Calculated properties

| formula | symmetry | case | functional | remark | result | experiment |
|---|---|---|---|---|---|---|
| Ca3SeO6 | R-3 | - | TM | - | directionally averaged hole effective mass (harmonic mean) 2.353 m_0 | - |
| GaInBP3 | P3m1 | -2% [0001] uniaxial strain | AM05 | - | volume 18.7 Å³/atom | - |
| SnZrCa2N4 | P2/m | - | MACE-MPA-0 (machine-learned potential) | - | volume 13.5 Å³/atom | - |
| NiPtGeSi | Pmm2 | under 7.5 GPa | SevenNet-0 (machine-learned potential) | without LO-TO splitting | top zone-centre optical mode 423 cm⁻¹ | - |
| Cu2HgPbTe4 | I-42m | - | mTASK | - | DOS within ~0.2 eV of E_F 0.203 states/eV per atom | - |
| HfNi2As2 | P-3m1 | - | DFT-r2SCAN | - | heat of formation -0.65 eV atom⁻¹ | - |
| AlV2C MAX phase | P6_3/mmc | +4.5% [1-100] uniaxial strain | PBEsol+DMFT | - | largest persistent d-electron local moment in the paramagnet 0.151 μ_B; largest equal-time local magnetic moment of any d shell 1.798 μ_B; quasiparticle mass enhancement factor m*/m_b 1.223 | - |
| SnNa2GeCl6 | R3 | cell parameters taken from Na2SnGeBr6 | DFT-HSE06 | doubtful: a control may not isolate what it is meant to, or may not be quite as described | softest optical mode frequency at q = 0 (negative if unstable) 18.66 cm⁻¹ | - |
| CdLiRbO2 | P3m1 | - | DFT-HSE06 | - | calculated band gap 2.70 eV | - |
| Ba4SSe3 | Cmmm | +2.4% biaxial strain in the (100) plane | DFT-PBEsol | without LO-TO splitting | top zone-centre optical mode 170 cm⁻¹ | - |
| Al4ZnRu3 | Pmmm | - | PET-MAD-S 1.6 (machine-learned potential) | without LO-TO splitting | top zone-centre optical mode 397 cm⁻¹ | - |
| AgAlSe2 | P3m1 | on the lattice of AgAlS2 | r2SCAN+D3(BJ) | - | softest optical mode frequency at q = 0 (negative if unstable) 62.27 cm⁻¹; mean high-frequency relative permittivity 8.408; directionally averaged long-wavelength refractive index 2.900; n_e − n_o 0.137 | unstrained AgAlSe2 (chalcopyrite, I-42d): refractive index = 2.47 |
| Cu2Ba2O3 | C2/m | - | rev-vdW-DF2 | - | heat of formation -1.84 eV atom⁻¹ | - |
| PdPtSi | F-43m | - | PET-OMAD-S (machine-learned potential) | - | modulus of rigidity (Hill average) 41.21 GPa; Young's modulus E in the Hill approximation 115.5 GPa; second-order elastic constant C11 243.9 GPa; second-order elastic constant C12 172.9 GPa; second-order elastic constant C44 45.50 GPa; Poisson's ratio from the Hill-averaged bulk and shear moduli 0.402 | - |
| Cu2CaO3 | Cmmm | - | MACE-MPA-0 (machine-learned potential) | - | heat of formation -1.49 eV atom⁻¹ | - |
| B2 TiRu | Pm-3m | +4.5% shear strain between [001] and [110] | DFT-PBEsol | - | softest optical mode frequency at q = 0 (negative if unstable) 217.7 cm⁻¹ | - |
| NaMgBN2 | I-4m2 | - | RS-DDH | - | calculated band gap 4.41 eV | - |
| Mo5Ti3 | Fmmm | - | PET-MAD-S 1.6 (machine-learned potential) | - | B_0 163 GPa | - |
| SnCd4Se5 | I4/mmm | - | PET-OMat-S (machine-learned potential) | without LO-TO splitting | top zone-centre optical mode 147 cm⁻¹ | - |
| CuLuGe | P6_3mc | - | DFT-HSE06 | - | heat of formation -0.73 eV atom⁻¹ | - |
| Ga3In2P3As2 | R3m | biaxially strained by +1% in the (11-20) plane | DFT-HSE06 | - | calculated band gap 0.78 eV | - |
| PtN2O2 | R-3m | - | PBEsol0 | - | calculated direct gap E_g,dir 4.758 eV | - |
| ZnHg2BeTe4 | R3m | +2.4% biaxial strain parallel to (10-10), zero out-of-plane strain | DFT-PBEsol | - | strain energy 11.21 meV/atom; mean in-plane normal stress in the tension-positive convention 2.397 GPa | - |
| L12 Co3Ti | - | biaxially strained by -0.75% in the (001) plane | AM05+SOC | - | DOS within ~0.2 eV of E_F 1.234 states/eV per atom; largest on-site spin moment 1.075 μ_B; largest single-atom μ_orb (magnitude) 0.060 μ_B | - |
| BiAlCl6 | P312 | - | r2SCAN+D3(BJ) | - | volume 27.4 Å³/atom | BiAlCl6 (P21/c): volume = 29.79 Å³/atom (diffraction) |
| NiPt5Fe2 | I4/mmm | -3.6% biaxial strain in the (001) plane, other dimensions held | EAM (force field) | - | strain energy 57.43 meV/atom; mean in-plane normal stress in the tension-positive convention -20.10 GPa | - |
| AlB2 | P6/mmm | - | DFT-r2SCAN | - | DOS within ~0.4 eV of E_F 0.117 states/eV per atom; modulus of rigidity (Hill average) 130.6 GPa; Young's modulus E in the Hill approximation 320.4 GPa; second-order elastic constant C11 600.5 GPa; second-order elastic constant C12 102.7 GPa; second-order elastic constant C13 -2.63 GPa | Young's modulus = 500 GPa (single crystal, platelets, tensile, in platelet plane) |
| AlCuAg2 | P4mm | - | RPA@r2SCAN | - | heat of formation -0.05 eV atom⁻¹ | - |
| ZnNbSc2 | P4/mmm | - | PET-OMat-S (machine-learned potential) | - | softest optical mode frequency at q = 0 (negative if unstable) 119.8 cm⁻¹ | - |
| RhIr2Ru3Mo2 | Amm2 | - | DFT (LDA) | doubtful: it includes the strain energy of another functional's geometry | heat of formation -0.25 eV atom⁻¹ | - |
| Al2BiLaO6 | Imm2 | +1.5% [100] uniaxial strain | DFT-HSE06 | - | volume 11.0 Å³/atom | - |
| PdPtTa2 | Cmmm | - | HSEsol | - | volume 15.7 Å³/atom | - |